{"compound": "In₂SrSe₄", "space_group": "I422, tetragonal", "system": "on the lattice of CaIn2Se4", "method": "r2SCAN", "lowest zone-center optical phonon frequency (negative if imaginary) [1/cm]": 47.09, "direction-averaged optical dielectric constant": 6.354, "directionally averaged long-wavelength refractive index": 2.521, "Δn (ne − no)": 0.365}
{"compound": "NiTe (nickel(II) telluride)", "space_group": "R-3m, rhombohedral", "system": "-2% uniaxial strain along [1-100]", "method": "r2SCAN+D3(BJ)", "lowest zone-center optical phonon frequency (negative if imaginary) [1/cm]": 82.84}
{"compound": "Sn₂Ag₂Ba", "space_group": "I4/mmm, tetragonal", "method": "HSE06", "lowest zone-center optical phonon frequency (negative if imaginary) [1/cm]": 26.26}
{"compound": "GeSi₇C₂", "space_group": "R3m, rhombohedral", "system": "at 2 GPa", "method": "r2SCAN", "lowest zone-center optical phonon frequency (negative if imaginary) [1/cm]": 84.57}
{"compound": "SrBaSi₄", "space_group": "F-43m, cubic", "method": "PBEsol", "lowest zone-center optical phonon frequency (negative if imaginary) [1/cm]": 104.3}
{"compound": "hexagonal SnFe₃", "system": "-0.5% uniaxial strain along [1-100]", "method": "PBEsol", "lowest zone-center optical phonon frequency (negative if imaginary) [1/cm]": 109.2}
{"compound": "MgCd2HgSe4", "space_group": "I-42m", "system": "-2.4% biaxial strain in the (001) plane", "method": "HSE06", "lowest zone-center optical phonon frequency (negative if imaginary) [1/cm]": 36.03}
{"compound": "SnF₄ (tin tetrafluoride)", "space_group": "I-43m, cubic", "method": "LDA", "lowest zone-center optical phonon frequency (negative if imaginary) [1/cm]": -122.9}
{"compound": "MgAl2SeS2Te", "space_group": "P1", "method": "PBEsol", "lowest zone-center optical phonon frequency (negative if imaginary) [1/cm]": 74.19, "direction-averaged optical dielectric constant": 5.667, "directionally averaged long-wavelength refractive index": 2.381}
{"compound": "BaTa2O6", "space_group": "P4/mmm", "method": "r2SCAN", "lowest zone-center optical phonon frequency (negative if imaginary) [1/cm]": 41.05}
{"compound": "RuNiGe2", "space_group": "P4/mmm", "method": "PBEsol", "lowest zone-center optical phonon frequency (negative if imaginary) [1/cm]": 104.5}
{"compound": "TiMgN₂", "space_group": "I4₁/amd, tetragonal", "system": "on the lattice of MgTaN2", "method": "r2SCAN", "lowest zone-center optical phonon frequency (negative if imaginary) [1/cm]": -224.0}
{"compound": "Cd₂Ge₂AsP₃", "space_group": "C2, monoclinic", "system": "+2% uniaxial strain along [100]", "method": "r2SCAN", "lowest zone-center optical phonon frequency (negative if imaginary) [1/cm]": 59.90}
{"compound": "Sn₃Pb₅Se₈", "space_group": "R-3m, rhombohedral", "method": "r2SCAN", "lowest zone-center optical phonon frequency (negative if imaginary) [1/cm]": -39.03}
{"compound": "TlNaS₂", "space_group": "R3m, rhombohedral", "method": "PBEsol", "lowest zone-center optical phonon frequency (negative if imaginary) [1/cm]": 96.66, "orientation-averaged phonon thermal conductivity at 300 K [W/m·K]": 1.430, "300 K lattice thermal conductivity (LTC) transverse to the c axis [W/m·K]": 1.632, "κL along the c axis at 300 K [W/m·K]": 1.028, "mean phonon thermal conductivity κph at 300 K, excluding phonon-isotope scattering [W/m·K]": 1.431}
{"compound": "TiWVC3", "space_group": "P3m1", "method": "PBEsol", "lowest zone-center optical phonon frequency (negative if imaginary) [1/cm]": 119.2}
{"compound": "Cd7S3Te4", "space_group": "Imm2", "method": "r2SCAN", "lowest zone-center optical phonon frequency (negative if imaginary) [1/cm]": 24.27}
{"compound": "PbMgF₆", "space_group": "R-3, rhombohedral", "method": "PBEsol", "lowest zone-center optical phonon frequency (negative if imaginary) [1/cm]": 104.3}
{"compound": "NiTi₂B₂", "space_group": "P4/mbm, tetragonal", "method": "PBEsol", "lowest zone-center optical phonon frequency (negative if imaginary) [1/cm]": 189.3, "ab-plane electron-phonon resistivity at 300 K [micro-ohm cm]": 56.34, "ρc (phonon-limited, 300 K) [micro-ohm cm]": 32.55, "λ": 0.342, "300 K electron mean free path [nm]": 3.850}
{"compound": "La5YAu4Ag2", "space_group": "I4mm", "method": "PBEsol", "lowest zone-center optical phonon frequency (negative if imaginary) [1/cm]": 12.39}
{"compound": "Ag₃K₃Sb₂", "space_group": "R-3m, rhombohedral", "method": "r2SCAN", "lowest zone-center optical phonon frequency (negative if imaginary) [1/cm]": 52.61, "orientation-averaged phonon thermal conductivity at 300 K [W/m·K]": 0.546, "300 K lattice thermal conductivity (LTC) transverse to the c axis [W/m·K]": 0.589, "κL along the c axis at 300 K [W/m·K]": 0.460, "mean phonon thermal conductivity κph at 300 K, excluding phonon-isotope scattering [W/m·K]": 0.547}
{"compound": "smithsonite (zinc carbonate)", "space_group": "R-3c, rhombohedral", "system": "at 3 GPa", "method": "PBEsol", "lowest zone-center optical phonon frequency (negative if imaginary) [1/cm]": 147.3, "orientation-averaged phonon thermal conductivity at 300 K [W/m·K]": 6.370, "300 K lattice thermal conductivity (LTC) transverse to the c axis [W/m·K]": 6.219, "κL along the c axis at 300 K [W/m·K]": 6.671, "mean phonon thermal conductivity κph at 300 K, excluding phonon-isotope scattering [W/m·K]": 6.478, "expt.": "ZnCO3 (R-3c) at ambient pressure: thermal conductivity 3.43 W/(m K) (polycrystal, 97% dense, 308 K, steady state); ZnCO3 (smithsonite, R-3c) at ambient pressure: thermal conductivity 2.56 W/(m K) (298 K)"}
{"compound": "Si₃C", "space_group": "Imm2, orthorhombic", "system": "-4.5% biaxial strain in the (001) plane", "method": "PBEsol", "lowest zone-center optical phonon frequency (negative if imaginary) [1/cm]": 34.44}
{"compound": "Zn₆AuCa₂", "space_group": "P-3m1, trigonal", "method": "SevenNet-l3i5 (machine-learned potential)", "lowest zone-center optical phonon frequency (negative if imaginary) [1/cm]": 57.67}